- Sc₂SeTe₂, free-standing 2D crystal, +1% in-plane uniaxial strain perpendicular to the shortest lattice vector: HSE IP 5.76 eV
- ordered PbZr₀.₅Ti₀.₅O₃ (P4/mmm, No. 123), under 10 GPa: GGA-PBE cell volume per atom 12.9 Å3/atom
- Zr₂Nb₃N₅ (R3̄m, No. 166): PET-OMAD-S (machine-learned potential) cell volume per atom 11.0 Å3/atom
- SrAl₂TiO₆ (Imm2, No. 44), under 3 GPa: GGA-PBE lattice constant a 5.391 Å, cell length b 7.401 Å, cell length c 5.125 Å, mass density 4.636 g/cm³, average nearest-neighbor distance ⟨dNN⟩ 1.921 Å, avg. NN distance at the Ti site (5 neighbors) 1.992 Å
- ZnCl₂ (C2/m, No. 12): optB88-vdW formation energy -1.36 eV/atom [measured: ZnCl2 (phase not stated): formation enthalpy = -415.05 kJ/mol, or -1.4339 eV/atom (298.15 K)]
- HfSiS (P4/nmm, No. 129): PBE+D3(BJ) mass density 8.169 g/cm³, average nearest-neighbor distance ⟨dNN⟩ 2.574 Å, lattice constant a 3.497 Å, cell length c 7.932 Å, avg. NN distance at the S site (4 neighbors) 2.625 Å [measured: a = 3.52, c = 8 Å (diffraction)]
- ordered In₁.₅Ga₀.₅O₃ (R3, No. 146), ε_biax = -2.4% in the (0001) plane, all other strains zero: GW (G0W0@PBE) calculated bandgap energy 3.20 eV
- BaAl4 (I4/mmm), +4.5% biaxial strain in the (001) plane: PET-MAD-S 1.6 (machine-learned potential) (remark: without LO-TO splitting) highest-frequency Γ mode without LO–TO splitting 309 cm^-1
- Hf₃SnO₈ (P4̄m2, No. 115): PET-OMat-S (machine-learned potential) cell volume per atom 11.5 Å3/atom
- HfZr3N4 (Pm-3m): GGA-PBE (remark: doubtful: it includes the strain energy of another functional's geometry) formation energy -1.74 eV/atom
- hexagonal BaTiO3 (P63/mmc), +1% uniaxial strain along [1-100]: GGA-PBE lattice constant a 5.802 Å, cell length c 14.02 Å, mass density 5.720 g/cm³, average nearest-neighbor distance ⟨dNN⟩ 2.155 Å, min. Ti–1NN distance 1.968 Å, distance from titanium to the furthest atom in its first coordination sphere 2.016 Å [measured: unstrained BaTiO3 (6-layer polytype, P63/mmc): a = 5.722 Å (single crystal); unstrained BaTiO3 (hexagonal, P63/mmc): density = 5.806 g/cm³]
- ordered Cd₀.₅Zn₀.₅S₀.₂₅Te₀.₇₅ (Pm, No. 6): PET-OMAD-S (machine-learned potential) formation energy -0.39 eV/atom
- MnCoF₄ (Cmmm, No. 65): PET-OMat-S (machine-learned potential) cell volume per atom 12.9 Å3/atom
- ZrMoO₅ (Pm, No. 6): GGA-PBEsol lattice constant a 3.922 Å, cell length b 3.763 Å, cell length c 6.477 Å, mass density 4.682 g/cm³, average nearest-neighbor distance ⟨dNN⟩ 1.880 Å, ∠(a, c) of the conventional cell 97.61 °
- ordered AlP₀.₅As₀.₅ (P3m1, No. 156): RPBE cell volume per atom 22.6 Å3/atom
- Mg₆S₃SeTe₂ (Pmm2, No. 25): GGA-PBEsol formation energy -1.15 eV/atom
- Ag₃Cu₃Sn₂ (Pmm2, No. 25), (001) biaxial strain, ε = +0.75%: PET-OMAD-S (machine-learned potential) cell volume per atom 16.1 Å3/atom
- CrMoB₄ (P6̄m2, No. 187): TPSS electronic DOS in a window of about ±0.4 eV centered on the Fermi energy 0.336 states/eV per atom
- La₂Se₃ (R3̄m, No. 166): PBE+D3(BJ) C33 32.75 GPa, C44 5.67 GPa, ν_VRH 0.332
- CrVS4 (P-6m2), +2.25% shear strain between [11-20] and [0001]: vdW-DF-C09 electronic DOS in a window of about ±0.2 eV centered on the Fermi energy 0.448 states/eV per atom, spin polarization P close to the Fermi level -13.88 %, highest spin moment of any atom 0.381 Bohr magnetons, E_strain 0.490 meV per atom, σ_shear 0.430 GPa
- ordered Mg₀.₅Zn₀.₅O (P4̄m2, No. 115), (001) biaxial strain, ε = -0.75%: GGA-PBE static k value 7.7
- ordered W₀.₅Mo₀.₅Te₂ (P6̄m2, No. 187), (0001) biaxial strain, ε = +1.5%: optB88-vdW calculated bandgap energy 0.54 eV
- Li₂HfMoO₆ (R3, No. 146), (0001) biaxial strain, ε = +1.6%: AM05 E_strain 4.736 meV per atom, mean biaxial stress (tension positive) 4.483 GPa
- WHfS₂Se₂ (P6̄m2, No. 187), lattice fixed to that of WMoS₂Se₂: PBE+D3(BJ) electronic DOS in a window of about ±0.2 eV centered on the Fermi energy 0.341 states/eV per atom
- orthorhombic Ba₂LaCu₃O₇, under 5 GPa: GGA-PBEsol cell volume per atom 13.0 Å3/atom
- Sr2OS (R-3m): GGA-PBEsol mh* (harmonic average over directions) 0.603 m_0
- LiAlSi (P4/nmm): GGA-PBEsol cell volume per atom 17.4 Å3/atom [measured: LiAlSi (F-43m): volume = 17.38 Å³/atom (diffraction)]
- orthorhombic BaI₂, (001) biaxial strain, ε = +3%: PBE0@PBE calculated lowest direct band-gap energy E_dir 5.259 eV
- Ru₂IrAg (Pmm2, No. 25), (001) biaxial strain, ε = +1%: LDA calculated bandgap energy 0.00 eV
- Li₂MgZrO₄ (I4̄m2, No. 119), +0.8% uniaxial strain parallel to [001]: PET-MAD-S 1.6 (machine-learned potential) (remark: without LO-TO splitting) highest-frequency Γ mode without LO–TO splitting 541 cm^-1
- rock-salt InAs (Fm-3m): r²SCAN cell volume per atom 22.9 Å3/atom [measured: InAs (F-43m): volume = 27.79 Å³/atom (diffraction)]
- antifluorite Na₂Se (Fm3̄m, No. 225), -2% uniaxial strain parallel to [001]: GGA-PBE (remark: without LO-TO splitting) highest-frequency Γ mode without LO–TO splitting 187 cm^-1